With r²SCAN, we obtain for Au substituting for Pt (4-fold site) in Sr2RuPt3Ge4 (P-4m2) (1 in 9) a lattice parameter a of 4.305 Å, a lattice constant c of 10.47 Å, an average nearest-neighbor distance at the 4-coordinate dopant site of 2.593 Å and a relative change in volume per atom of 0.518 %. Calculations on In substituting for Ge (9-fold site) in BaPd6Ge4 (P-6m2) (1 in 12) with r²SCAN yield a lattice parameter a of 7.308 Å, a lattice constant c of 4.177 Å, an average nearest-neighbor distance at the 9-coordinate dopant site of 2.730 Å and a relative change in volume per atom of 1.442 %. With r2SCAN+rVV10, we obtain for NbW₃S₅Te₃ (P3m1, #156) a lattice parameter a of 3.339 Å and a lattice constant c of 26.07 Å. Calculations on Fe substituting for B in cubic BAs (F-43m) (1 in 27) with r²SCAN yield a lattice parameter a of 4.807 Å, an average nearest-neighbor distance at the 4-coordinate dopant site of 2.215 Å and a relative change in volume per atom of 1.438 %. Calculations on a Hf dopant on a Zr site (Hf_Zr) in YZr₂Zn₉ (C2/m, #12) (substituted fraction x = 1/6) with r²SCAN yield a lattice parameter a of 9.092 Å, a lattice parameter b of 5.246 Å, a lattice constant c of 8.827 Å, an average nearest-neighbor distance at the 16-coordinate dopant site of 3.089 Å and a relative change in volume per atom of -0.240 %. Calculations on Sn substituting for P (site 1 of 2) in Cu3P2O8 (R3) (1 in 4) with r²SCAN (remark: not the ground state) yield a lattice parameter a of 7.638 Å, a lattice constant c of 9.441 Å, an average nearest-neighbor distance at the 4-coordinate dopant site of 1.939 Å and a relative change in volume per atom of 3.328 %. Calculations on RbSr₂TaO₅ (Immm, #71) with HSE yield a lattice parameter a of 4.020 Å, a lattice parameter b of 6.288 Å, a lattice constant c of 11.44 Å, a mass density of 5.993 g cm⁻³, a mean NN distance of 2.220 Å and a min. internuclear distance of 1.992 Å. With r²SCAN, we obtain for Al substituting for Pt in Sr2CaPt6PdB2 (C2/m) (1 in 18) a lattice parameter a of 9.631 Å, a lattice parameter b of 5.532 Å, a lattice constant c of 8.399 Å, an average nearest-neighbor distance at the 2-coordinate dopant site of 2.393 Å and a relative change in volume per atom of 0.300 %. Calculations on BaCaCuBiO₅ (P4mm, #99) with r²SCAN yield a lattice parameter a of 4.003 Å and a lattice constant c of 8.588 Å. With r²SCAN, we obtain for SrZn2AlSi (C2) a lattice parameter a of 5.959 Å, a lattice parameter b of 11.00 Å, a lattice constant c of 4.185 Å, a mass density of 4.641 g cm⁻³, a mean NN distance of 2.675 Å and a mean separation ⟨d⟩ between silicon and its 5 closest neighbors of 2.576 Å. With r²SCAN, we obtain for Pd₃Ni (P4/mmm, #123) a lattice parameter a of 2.749 Å and a lattice constant c of 7.384 Å. With r²SCAN, we obtain for a K dopant on a Ba site (K_Ba) (4-fold site) in Ba₅Ga₂Sb (Fmmm, #69) (substituted fraction x = 1/20) a lattice parameter a of 12.39 Å, a lattice parameter b of 12.40 Å, a lattice constant c of 16.84 Å, an average nearest-neighbor distance at the 4-coordinate dopant site of 3.683 Å and a relative change in volume per atom of 0.348 %. Calculations on Pb2SnSe3 (C2/m) with HSE yield a lattice parameter a of 22.48 Å, a lattice parameter b of 4.325 Å, a lattice constant c of 7.500 Å, a mass density of 7.439 g cm⁻³, a mean NN distance of 3.035 Å and a conventional unit cell angle β of 109.5 deg. Calculations on Zr substituting for W (site 3 of 3) in Nb4W3C3N4 (P3m1) (8.33% Zr) with r²SCAN yield a lattice parameter a of 2.950 Å, a lattice constant c of 20.07 Å, an average nearest-neighbor distance at the 6-coordinate dopant site of 2.265 Å and a relative change in volume per atom of 0.783 %. Calculations on ordered Mg₀.₅Zn₀.₅SiO₃ (C2/c, #15) with r²SCAN yield a lattice parameter a of 9.682 Å, a lattice parameter b of 9.084 Å and a lattice constant c of 5.281 Å. Calculations on a Li dopant on a Mg site (Li_Mg) in MgZn₂S₂Te (Imm2, #44) (substituted fraction x = 1/5) with r²SCAN yield a lattice parameter a of 3.895 Å, a lattice parameter b of 4.072 Å, a lattice constant c of 17.59 Å, an average nearest-neighbor distance at the 4-coordinate dopant site of 2.566 Å and a relative change in volume per atom of -1.268 %. With r²SCAN, we obtain for an Ag dopant on a Cd site (Ag_Cd) (site 2 of 4) in ordered Cd₀.₅Zn₀.₅S₀.₃₇₅Se₀.₆₂₅ (P3m1, #156) (25% Ag-doped) a lattice parameter a of 4.039 Å, a lattice constant c of 27.26 Å, an average nearest-neighbor distance at the 4-coordinate dopant site of 2.555 Å and a relative change in volume per atom of -1.563 %. Calculations on ScPtGe (Pnma) with r²SCAN yield a lattice parameter a of 6.645 Å, a lattice parameter b of 4.220 Å, a lattice constant c of 7.428 Å, a mass density of 9.971 g cm⁻³, a mean NN distance of 2.617 Å and a min. internuclear distance of 2.483 Å. In experiments on it, a = 6.589 Å (Guinier powder X-ray diffraction, on the paper's own axes). With r²SCAN, we obtain for Hf₄Ni₃P₈ (P4̄m2, #115) a lattice parameter a of 3.572 Å and a lattice constant c of 17.37 Å. Calculations on a Cd dopant on an Ag site (Cd_Ag) in Ag₃SO₄F (P4̄3m, #215) (substituted fraction x = 1/12) with r²SCAN yield a lattice parameter a of 5.008 Å, an average nearest-neighbor distance at the 6-coordinate dopant site of 2.324 Å and a relative change in volume per atom of 0.794 %. Calculations on a Pd dopant on a Rh site (Pd_Rh) in Y₄Rh (I4̄2d, #122) (substituted fraction x = 1/6) with GGA-PBEsol yield a lattice parameter a of 8.527 Å, a lattice constant c of 7.857 Å, an average nearest-neighbor distance at the 4-coordinate dopant site of 2.698 Å and a relative change in volume per atom of 0.158 %. With r²SCAN, we obtain for Zr₆NbC₇ (R3̄m, #166) a lattice parameter a of 3.306 Å and a lattice constant c of 56.73 Å. Calculations on Ca12Ag11PdAl18 (Cm) with r²SCAN yield a lattice parameter a of 13.30 Å, a lattice parameter b of 13.32 Å and a lattice constant c of 10.62 Å. With HSE, we obtain for Nb substituting for Ta (site 2 of 2) in SrTa4O11 (P6322) (1 in 8) a lattice parameter a of 6.278 Å, a lattice constant c of 12.32 Å, an average nearest-neighbor distance at the 6-coordinate dopant site of 1.988 Å and a relative change in volume per atom of 0.051 %. With r²SCAN, we obtain for an Ag dopant on a Ru site (Ag_Ru) in FeSi-type RuGe (substituted fraction x = 1/16) a lattice parameter a of 4.871 Å, an average nearest-neighbor distance at the 13-coordinate dopant site of 2.822 Å and a relative change in volume per atom of 1.056 %. Calculations on a P dopant on a N site (P_N) (3-fold site) in ditungsten trinitride (W₂N₃) (P6₃/mmc, #194) (substituted fraction x = 1/24) with r2SCAN+rVV10 yield a lattice parameter a of 2.891 Å, a lattice constant c of 15.55 Å, an average nearest-neighbor distance at the 3-coordinate dopant site of 2.460 Å and a relative change in volume per atom of 1.240 %. With r²SCAN, we obtain for a Bi dopant on a Ge site (Bi_Ge) (site 4 of 9) in SnGe₉Si₂ (Cm, #8) (substituted fraction x = 1/27) a lattice parameter a of 13.46 Å, a lattice parameter b of 4.079 Å, a lattice constant c of 11.49 Å, an average nearest-neighbor distance at the 4-coordinate dopant site of 2.705 Å and a relative change in volume per atom of 2.378 %. Calculations on a Ga dopant on a Hg site (Ga_Hg) (site 3 of 4) in ordered Mg₀.₂Hg₀.₈Te (Cm, #8) (substituted fraction x = 1/12) with r²SCAN yield a lattice parameter a of 8.095 Å, a lattice parameter b of 4.670 Å, a lattice constant c of 18.75 Å, an average nearest-neighbor distance at the 4-coordinate dopant site of 2.688 Å and a relative change in volume per atom of -0.343 %. With r²SCAN, we obtain for La6Sb3As2Te (C2/m) a lattice parameter a of 19.79 Å, a lattice parameter b of 4.541 Å and a lattice constant c of 9.107 Å. Calculations on Cu₂AsSe₂S (Cmc2₁, #36) with r²SCAN yield a lattice parameter a of 11.19 Å, a lattice parameter b of 7.487 Å, a lattice constant c of 6.306 Å, a mass density of 4.928 g cm⁻³, a mean NN distance of 2.278 Å and a min. internuclear distance of 2.228 Å. Calculations on PbSnSe₂ (R3̄m, #166) with r²SCAN yield a lattice parameter a of 4.312 Å, a lattice constant c of 42.29 Å, a mass density of 7.080 g cm⁻³, a mean NN distance of 3.040 Å and a min. internuclear distance of 3.017 Å. With r²SCAN, we obtain for an Ag dopant on a Pt site (Ag_Pt) in CoPtNiAl₃ (P4/mmm, #123) (substituted fraction x = 1/8) a lattice parameter a of 2.840 Å, a lattice constant c of 18.63 Å, an average nearest-neighbor distance at the 14-coordinate dopant site of 2.820 Å and a relative change in volume per atom of 0.475 %.